DFT (r2SCAN) predicts that La4Ni3Zn (Pmm2) has a density of states at the Fermi level of 0.90 per eV per atom.

DFT (r2SCAN) gives Ti3VGe2C2 (No. 156) a B0 of 172 GPa.

r2SCAN+rVV10 gives CdI2-type rhodium ditelluride a reflectance (λ = 450 nm) of 56 %, a reflectance (λ = 550 nm) of 55 %, a reflectance (λ = 633 nm) of 55 % and a reflectance (λ = 650 nm) of 55 %.

DFT (r2SCAN) gives triiron aluminide (No. 139) a shear modulus of 57.6 GPa, an E-modulus of 153 GPa, a Poisson coefficient of 0.33, a calculated density of 6.64 g cm⁻³, a modulus of hydrostatic compression of 153 GPa and a universal anisotropy of 5.7. As measured, Fe3Al (DO3, Fm-3m) has a Young's modulus of 140 GPa (nominal Fe3Al, alloy listed with about 2.5 wt% Cr and 1 wt% Nb). As measured, Fe3Al (Fm-3m) has a density of 6.72 g/cm³ and a bulk modulus of 147 GPa (sound velocities).

DFT (r2SCAN) gives TmCo3P2 (No. 59) a Tm 5d orbital occupancy per atom of 2.4, a Co 3d orbital occupancy per atom of 7.9, a normalized first moment of the occupied Co 3d projected density of states about EF of -2.21 eV, a P 3p orbital occupancy per atom of 3.7 and a normalized first moment of the occupied P 3p projected density of states about EF of -5.23 eV.

r2SCAN shifted to the HSE06 gap + spin-orbit coupling predicts that Na2CaI2Br2 (No. 12) has a zero-frequency electronic refractive index of 1.81, an ε_inf of 3.28, an index of refraction at 589 nm of 1.86, a birefringence in the long-wavelength limit of 0.058, a birefringence value (Δn) at λ = 589 nm of 0.068 and an Abbe number (νd) of 26.

r2SCAN+rVV10 gives Bi2Se2ICl (No. 156) a mn* parallel to the (001) plane of 0.27 m_0 and an electron effective mass me* along the c direction of 20 m_0.

DFT (r2SCAN) gives ScPd6Zn (No. 123) a Sc-site Vzz of -0.92 ×10²¹ V/m², a Sc-site field-gradient asymmetry parameter of 0.00, a Sc quadrupolar coupling constant CQ (absolute value) of 4.87 MHz, a Sc NQR frequency ν_NQR (highest line) of 1.04 MHz, a Zn-site Vzz of 0.53 ×10²¹ V/m² and a Zn-site field-gradient asymmetry parameter of 0.00.

DFT (r2SCAN) predicts that Ba2HfTaS6 (No. 166) has an interband ε2 at 0.5 eV of 14, an interband ε2 at 0.75 eV of 10, an interband ε2 at 1 eV of 6.4, an interband ε2 at 1.25 eV of 3.0, an interband ε2 at 1.5 eV of 2.5 and an interband ε2 at 2 eV of 3.2.

DFT (r2SCAN) gives PdPb2 (No. 140) (remark: metallic, and in good metals electrons carry most of the heat) a bulk modulus divided by modulus of rigidity of 3.81, a longitudinal wave speed cL of 2.87 km s⁻¹, a speed of sound (transverse waves) of 1.27 km s⁻¹, an average sound velocity of 1.43 km s⁻¹, a Debye temperature (ΘD) of 148 K and an amorphous limit of the lattice thermal conductivity of 0.36 W/(m·K). Experimentally, it has a Debye temperature of 147 K (single crystal, calorimetric, normal-state low-temperature specific heat).

r2SCAN+rVV10 shifted to the HSE06 gap predicts that barium sulphide (No. 194) has a refractive index at 589 nm (E ⊥ c) of 2.19 and a refractive index for 589 nm light polarised parallel to the c-axis of 2.31. In the lab, BaS (B1, rock salt, Fm-3m) shows a refractive index of 2.155 (at 589 nm). In the lab, BaS (Fm-3m) shows a refractive index of 2.155 (at 589 nm).

r2SCAN+rVV10 predicts that Y4SnTeSe2 (P2/m) has an average volume of yttrium atoms by Bader partitioning of 16.7 Å^3, an average volume of tin atoms by Bader partitioning of 40.2 Å^3, an average volume of tellurium atoms by Bader partitioning of 39.5 Å^3 and an average volume of selenium atoms by Bader partitioning of 33.1 Å^3.

DFT (r2SCAN) gives Ti3Ir (Fm-3m) a density of states at the Fermi level with spin-orbit coupling of 0.54 per eV per atom and a cohesive energy including spin-orbit coupling of 5.71 eV atom⁻¹.

r2SCAN+rVV10 predicts that TaMoSe4 (No. 187) has a density of states at the Fermi level with spin-orbit coupling of 0.29 per eV per atom.

DFT (r2SCAN) predicts that Ca6Rh2Au (No. 71) has a mean atomic volume of 27.1 Å³/atom.

DFT (r2SCAN) predicts that Ca2Ni4InSb3 (No. 115) has a mean atomic volume of 19.5 Å³/atom.

DFT (r2SCAN) gives Ca2In3Sn4 (No. 12) a ΔEf of -0.30 eV atom⁻¹.

DFT (r2SCAN) gives BaPtAgIn (No. 160) a 11 component of the elastic stiffness tensor in Voigt notation of 108 GPa, a 12 component of the elastic stiffness tensor in Voigt notation of 59.4 GPa, a 13 component of the elastic stiffness tensor in Voigt notation of 27.1 GPa, a 33 component of the elastic stiffness tensor in Voigt notation of 67.0 GPa, a 44 component of the elastic stiffness tensor in Voigt notation of 15.1 GPa and a 14 component of the elastic stiffness tensor in Voigt notation of -2.2 GPa.

DFT (r2SCAN) predicts that GdRh3Si2 (No. 191) has a Re(ε) at 633 nm of -0.04 and an imaginary part of the dielectric function at 633 nm of 18.

r2SCAN+U predicts that WP3O9 (No. 9) has a ΔEf of -2.28 eV atom⁻¹.

r2SCAN+rVV10 gives La2SiCl2 (No. 164) a La-site Vzz of 4.78 ×10²¹ V/m², a La-site field-gradient asymmetry parameter of 0.00, a La quadrupolar coupling constant CQ (absolute value) of 23.8 MHz, a La NQR frequency ν_NQR (highest line) of 5.10 MHz, a Si-site Vzz of -0.45 ×10²¹ V/m² and a Si-site field-gradient asymmetry parameter of 0.00.

r2SCAN+U gives Na2WF6 (P42/mnm) a mean local plus induced spin moment per W atom of 2 Bohr magnetons.

DFT (r2SCAN) gives SrCa3 (No. 12) a 46 component of the elastic stiffness tensor in Voigt notation of 4.3 GPa.

DFT (r2SCAN) predicts that CeGeOSe2 (No. 11) has a Ce 5d orbital occupancy per atom of 1.4, a normalized first moment of the occupied Ce 5d projected density of states about EF of -4.11 eV, a Ce 4f orbital occupancy per atom of 1.0, a normalized first moment of the occupied Ce 4f projected density of states about EF of -1.37 eV, a Ge 4s orbital occupancy per atom of 1.7 and a normalized first moment of the occupied Ge 4s projected density of states about EF of -7.24 eV.